ordered Mg0.5Zn0.5O (R-3m), -0.5% uniaxial strain along [11-20] by rigid-ion Morse (force field) -> atomic volume 9.3 Å³/atom
SnWO5 (Pm) by r²SCAN (remark: without LO-TO splitting) -> highest phonon wavenumber at q = 0 (without LO–TO splitting) 898 1/cm
RuCo2MnNi4 (P-4m2) by GGA-PBE (remark: doubtful: it includes the strain energy of another functional's geometry) -> formation energy 0.03 eV/atom
zinc-blende CdS (F-43m), at 8 GPa by GGA-PBEsol (remark: without LO-TO splitting) -> highest phonon wavenumber at q = 0 (without LO–TO splitting) 280 1/cm; vs experiment: CdS (F-43m): highest zone-centre phonon 246 cm⁻¹ (film, 4.1 nm, 100 K, in situ resonant Raman)
ordered Hf0.5Ti0.5O2 (P-4m2) by LAK -> calculated band gap 2.95 eV; vs experiment: Hf0.5Ti0.5O2 (orthorhombic, Pbcn): optical gap 3.42 eV (film, as deposited, indirect allowed transition, XPS Hf:Ti 0.48:0.52, optical absorption)
HfZr2TiO8 (Pm) by GGA-PBEsol -> min. Zr–1NN distance 1.937 Å, d_max from Zr to its first coordination shell 2.129 Å
zinc monoantimonide (ZnSb) (P6/mmm) by r²SCAN -> atomic volume 23.5 Å³/atom; vs experiment: ZnSb (Pbca): volume 24.41 Å³/atom (diffraction)
LuCdGe (P63mc) by PET-MAD-S 1.6 (machine-learned potential) -> c44 51.39 GPa, ν (Hill average) 0.324, polycrystalline longitudinal elastic wave velocity vl 3.470 km s⁻¹, S-wave velocity of the polycrystalline material 1.769 km s⁻¹, elastic Debye temperature θD 215.1 K
CdZnAl4O8 (F-43m) by GGA-PBE -> atomic volume 10.3 Å³/atom
niobium disulfide (NbS2), atomically thin sheet by PET-OMat-S (machine-learned potential) -> lowest zone-centre optic mode frequency (negative when imaginary) 181.0 1/cm
B2 ZrPd (Pm-3m) by GGA-PBEsol -> formation energy -0.59 eV/atom; vs experiment: ZrPd (Cm): formation enthalpy -122.6 kJ/mol, or -0.6353 eV/atom (high-temperature mixing calorimetry at 1400 K)
CdMnPI (Cm) by GGA-PBEsol -> density of states N(E) averaged over approximately EF ± 0.4 eV 0.411 states/eV per atom, largest atomic spin magnetic moment 3.157 μB
hcp Al (P63/mmc), -2.4% biaxial strain in the (0001) plane, other dimensions held by MEAM (force field) -> E_strained − E_unstrained 12.32 meV atom⁻¹, avg. in-plane stress (+ = tension) -5.279 GPa
CoOCl, atomically thin sheet by PBE+U -> electron affinity χ 5.20 eV
MnNiAs2 (P-3m1), -3.6% biaxial strain in the (0001) plane by optB88-vdW (remark: not the ground state) -> density of states N(E) averaged over approximately EF ± 0.2 eV 0.533 states/eV per atom, mean magnitude of the group velocity on the Fermi surface 4.793 10⁵ m/s, electron spin polarization in an energy window around EF -23.93 %, largest atomic spin magnetic moment 2.317 μB
CuCo3 (P4/mmm) by MACE-MPA-0 (machine-learned potential) -> lowest zone-centre optic mode frequency (negative when imaginary) 134.8 1/cm